Simulation summary

## Cu2ScAlO4 (P-3m1)
r²SCAN+rVV10 results
electron effective mass m*: 0.63 m0

## AlVO2Se2 (P-6m2), on the lattice of GaVO2Se2
PBE+D3(BJ) results
spin polarization near the Fermi level: -31.80 %
highest spin magnetic moment among all atomic sites: 0.406 Bohr magnetons

## NiPt (P3m1), -0.8% (11-20) biaxial strain
PET-OMat-S (machine-learned potential) results
elastic strain energy: 1.914 meV per atom
mean in-plane stress (negative in compression): -2.846 GPa

## CuAlSiSe4 (I-4)
DFT (LDA) results
electron effective mass m*: 0.20 m0

## Zn2SnO4 (Pbam), +1% biaxial strain in the (001) plane
DFT (r2SCAN) results
lattice parameter a: 5.250 Å
cell parameter along the b axis: 9.687 Å
unit-cell parameter c: 3.233 Å
D_calc: 6.332 g/cm3
mean NN distance: 1.964 Å
shortest O–neighbor distance in the first coordination shell: 1.937 Å
lab value: unstrained Zn2SnO4 (spinel, Fd-3m): density = 6.393 g/cm³ (X-ray density)

## In6PAs2Sb3 (P3m1)
DFT (PBEsol) results
formation energy from the elements: -0.10 eV atom⁻¹

## InGa2Sb3 (P3m1)
DFT (PBEsol) results
average volume per atom: 30.6 A^3/atom

## MgZnGe2O6 (R3)
DFT (PBEsol) results
lattice parameter a: 4.971 Å
unit-cell parameter c: 13.83 Å
D_calc: 5.571 g/cm3
mean NN distance: 1.903 Å

## TiWAgCu (P4mm)
PET-OMat-S (machine-learned potential) results
formation energy from the elements: 0.23 eV atom⁻¹

## HfMoN2 (P-3m1), ordered P-3m1 structure with 8% unlike-atom pairs
SCAN results
remark: doubtful: it includes the strain energy of another functional's geometry
formation energy from the elements: -0.97 eV atom⁻¹

## hexagonal-diamond germanium (P63/mmc)
GFN1-xTB (tight binding) results
average volume per atom: 24.3 A^3/atom
lab value: Ge (Fd-3m): volume = 22.63 Å³/atom (diffraction)

## Cd8SSeTe6 (Pmm2), -1% (100) biaxial strain
Stillinger-Weber (force field) results
average volume per atom: 31.5 A^3/atom

## rutile HfO2 (P42/mnm)
AM05 results
remark: doubtful: it includes the strain energy of another functional's geometry
formation energy from the elements: -3.43 eV atom⁻¹
lab value: HfO2 (phase not stated): formation enthalpy = -266 kcal/mol (298 K)

## RuW7 (Im-3m)
DFT (PBEsol) results
average volume per atom: 15.4 A^3/atom

## TiSiC2 (P63mc)
DFT (PBE) results
average volume per atom: 11.9 A^3/atom

## silver sulfide (Cmcm)
DFT (PBEsol) results
calculated minimum vertical band gap: 0.926 eV
lab value: Ag2S (monoclinic phase I (distorted anti-PbCl2 type), P21/c): band gap = 0.9 eV (synchrotron IR transmission)